MoWS2Se2 (space group P3m1) | PBE (remark: doubtful: it includes the strain energy of another functional's geometry) | formation energy from the elements -0.73 eV atom⁻¹
rhombohedral MgTc₄O₈ (space group No. 166) | SevenNet-l3i5 (machine-learned potential) | polycrystalline shear modulus in the Voigt-Reuss-Hill approximation 12.94 GPa | Hill-averaged Young's modulus 36.95 GPa | elastic stiffness constant C11 121.4 GPa | elastic stiffness constant C12 79.07 GPa | elastic stiffness constant C13 66.12 GPa | elastic stiffness constant C33 104.0 GPa
cubic HfO₂ (space group No. 225) | PW91 | calculated energy band gap 3.85 eV [measured: HfO2 (amorphous): band gap 5.7 eV (electron energy loss spectroscopy)]
pyrite-type OsS₂ (space group No. 205) | vdW-DF | volume 16.0 Å³/atom [measured: volume 14.79 Å³/atom (diffraction)]